tetragonal LaVO4 (I41/amd): theory against experiment

Lattice constant a
- calculated, r2SCAN meta-GGA: 7.462 Å
- calculated, PBE+U: 7.536 Å
- calculated, DFT (PBE): 7.53 Å
- calculated, DFT (PBEsol): 7.429 Å
- calculated, HSE06 hybrid DFT: 7.461 Å
- lab: 7.458 Å (X-ray diffraction)
- lab: 7.457 Å (powder)

Lattice constant c
- calculated, HSE06 hybrid DFT: 6.517 Å
- calculated, r2SCAN meta-GGA: 6.549 Å
- calculated, DFT (PBEsol): 6.493 Å
- calculated, DFT (PBE): 6.563 Å
- calculated, PBE+U: 6.598 Å
- lab: 6.542 Å (X-ray diffraction)
- lab: 6.548 Å (powder)